SnGe3O8 (#5), Al substitutional on Ge (Al(Ge)) (site 2 of 2), 1 out of 6 by HISS -> theoretical largest Eg near the Fermi energy 3.743 eV, theoretical gap between the highest occupied and lowest unoccupied levels 1.720 eV, total spin moment ms of the cell 1 μ_B, largest on-site spin moment 0.427 μ_B
Ge2TeS2 (#9) by r2SCAN0 -> theoretical largest Eg near the Fermi energy 2.989 eV, theoretical gap between the highest occupied and lowest unoccupied levels 2.989 eV
Tl2InBiBr6 (#146), Cl substitutional on Br (Cl(Br)) (site 2 of 2), 1 out of 18 by HSE06 hybrid DFT -> theoretical largest Eg near the Fermi energy 2.176 eV, theoretical gap between the highest occupied and lowest unoccupied levels 2.176 eV
SiO2 (#58), N substitutional on O (N(O)) (site 1 of 3), 6.25% N doping by DFT (PBEsol) -> theoretical largest Eg near the Fermi energy 4.100 eV, theoretical gap between the highest occupied and lowest unoccupied levels 0.653 eV [measured: undoped SiO2 (amorphous): band gap = 8.9 eV (approximate)]
LiNb3O8 (#11) by HSE06 hybrid DFT -> theoretical largest Eg near the Fermi energy 4.147 eV, theoretical gap between the highest occupied and lowest unoccupied levels 4.147 eV [measured: LiNb3O8 (P21/c): band gap = 3.76 eV (powder, diffuse reflectance)]
spinel Mg2GeO4, Cd substitutional on Ge (Cd(Ge)), 1 out of 8 by HSE06 hybrid DFT -> theoretical largest Eg near the Fermi energy 3.976 eV, theoretical gap between the highest occupied and lowest unoccupied levels 0.750 eV, total spin moment ms of the cell 2 μ_B, largest on-site spin moment 0.338 μ_B [measured: Mg2GeO4 (spinel, Fd-3m): optical gap = 5.1 eV (film, spectroscopic ellipsometry)]
anticotunnite Li2O, Ni substitutional on Li (Ni(Li)) (3-fold site), 1 out of 32 by HSE06 hybrid DFT -> theoretical largest Eg near the Fermi energy 4.242 eV, theoretical gap between the highest occupied and lowest unoccupied levels 4.242 eV, total spin moment ms of the cell 1 μ_B, largest on-site spin moment 0.948 μ_B [measured: undoped Li2O (Fm-3m): band gap = 8.0 eV]
HfSn3S6Se2 (#156), neutral interstitial Sn (Sn(i)), 36-atom supercell by r2SCAN50 -> theoretical largest Eg near the Fermi energy 0.875 eV, theoretical gap between the highest occupied and lowest unoccupied levels 0.000 eV
BaCaGe (#62) by HSE06 hybrid DFT -> theoretical largest Eg near the Fermi energy 0.680 eV, theoretical gap between the highest occupied and lowest unoccupied levels 0.680 eV
MgZn5S5Se (#8), neutral Mg on the Zn site (Mg(Zn)) (site 3 of 5), 36-atom supercell by HSE06 hybrid DFT -> theoretical largest Eg near the Fermi energy 3.197 eV, theoretical gap between the highest occupied and lowest unoccupied levels 3.197 eV
Mg2Cd3Se2Te3 (#8), Sb substitutional on Te (Sb(Te)) (site 2 of 3), 1 out of 9 by DFT (PBEsol) -> theoretical largest Eg near the Fermi energy 0.715 eV, theoretical gap between the highest occupied and lowest unoccupied levels 0.000 eV
InGa4P3As2 (I-4m2) by HSE06 hybrid DFT -> theoretical largest Eg near the Fermi energy 1.678 eV, theoretical gap between the highest occupied and lowest unoccupied levels 1.678 eV